Simulation summary

formula	symmetry	theory	remark	calculated band gap [eV]	experiment
tetragonal AgMgGaTe3	I-42d	DD-r2SCANH with spin-orbit coupling	-	1.71	-
orthorhombic MgCd2Se3	Cmc21	HSE06	-	2.28	-
rhombohedral P2Te3	R-3m	HSE06	-	0.17	-
orthorhombic Nd4O4Se3	Amm2	r2SCAN+rVV10	4f levels left out	1.72	optical gap 1.9 eV (roughly, at an unstated temperature, by diffuse reflectance)
MgZnS2	P-4m2	G0W0 with spin-orbit coupling	-	4.46	-
tetragonal Cu2AlBS4	I-4	HSEsol	-	2.90	-
tetragonal AgIn3P2Te2	P-4m2	HSE06	-	0.73	-
rhombohedral Ba4Nb2WO12	R3m	r2SCANh	-	4.06	-
orthorhombic Ba2Sc2O5	Pbam	DD-RSH-CAM with spin-orbit coupling	-	5.43	-
cubic Mg3MnS4	P-43m	r2SCAN	-	3.03	-
orthorhombic Cd2ZnTe2S	Cmc21	HSE06	-	1.95	-
rhombohedral Sr4HfO6	R-3c	an optimally tuned hybrid with spin-orbit coupling	-	6.20	-